Calculated properties

optB88-vdW run on graphite (C) (P63/mmc) finished: volume = 8.9 Å3/atom [observed: volume 8.82 Å³/atom (diffraction)]